| formula | space group | method | remark | result | experimental value |
|---|---|---|---|---|---|
| TiCrH4 | R-3m, no. 166 | r2SCAN | - | theoretical density 4.11 g/cm3; decomposition energy ΔEd (compound minus competing phases) -2 meV atom⁻¹; cohesive energy 3.20 eV/atom; density of states at the Fermi energy 0.25 per eV per atom | - |
| Ge2ON2 | Cmc2_1, no. 36 | r²SCAN+rVV10 | - | highest zone-centre vibrational wavenumber excluding the longitudinal-optical (LO) shift 911 1/cm; frequency of the most intense Raman mode in the 120–400 cm⁻¹ range 220 1/cm; dS/dΩ of the strongest Raman line within 120–400 cm⁻¹ 354.2 10⁻⁹ per cm and steradian; combined scattering efficiency of all Raman peaks from 120 to 400 cm⁻¹ (longitudinal optical phonons omitted) 485.6 10⁻⁹ per cm and steradian; area of the most intense Raman band in the 120–400 cm⁻¹ range as a percentage of the full-spectrum area 63 % | - |
| Sr2ZnN2 | I4/mmm, no. 139 | r²SCAN+rVV10 | or more | effective hole mass mh* along the direction of largest mass 50 m_e | - |
| LiCaAs | Pnma, no. 62 | GW (G₀W₀@r²SCAN) | - | calculated electronic band gap 2.35 eV | - |
| LiNiGa2 | Fm-3m, no. 225 | PBEsol | - | phonon contribution to the resistivity at T = 300 K along the best-conducting axis 7.15 micro-ohm cm; electrical resistivity anisotropy ratio (max/min) 1.00; phonon-limited electrical resistivity at 77 K from the Ziman formula 1.12 micro-ohm cm; phonon-limited TCR at 300 K 0.37 % per K; τ_Drude(300 K) 13.5 fs; PBEsol plasma energy 7.12 eV | - |
| BaPtBi | P-6m2, no. 187 | r²SCAN+rVV10 | - | theoretical density 9.75 g/cm3; decomposition energy ΔEd (compound minus competing phases) 9 meV atom⁻¹; cohesive energy 4.50 eV/atom; density of states at the Fermi energy 0.65 per eV per atom | - |
| NdPaO4 | P4/mmm, no. 123 | r2SCAN | - | theoretical density 8.91 g/cm3; decomposition energy ΔEd (compound minus competing phases) 28 meV atom⁻¹ | - |
| LiMg2Ga | Fm-3m, no. 225 | PBE | - | atomic volume 18.6 Å³ per atom | volume 17.72 Å³/atom (diffraction) |
| Mg3Pd4As4 | P-43m | r2SCAN | - | atomic volume 19.0 Å³ per atom | - |
| titanium nitride fluoride (TiNF) | Imma, no. 74 | the Bethe-Salpeter equation (on r²SCAN's bands) | - | Eb^BSE (lowest singlet exciton) 0.576 eV; E(first bright exciton) − E(S1) 322 meV; offset above S1 of the lowest singlet exciton that is not optically dark 322 meV; total oscillator strength of the first bright excitonic transition 3.46 per nm³; oscillator strength f of the lowest-energy bright exciton, maximized over light polarization 10.4 per nm³; exciton singlet–triplet splitting 50.0 meV | - |
| Ca2NiHg | Fm-3m, no. 225 | r2SCAN | - | formation energy from the elements -0.18 eV/atom | - |
| NaNiH3 | Pm-3m | r2SCAN | - | atomic volume 7.8 Å³ per atom | - |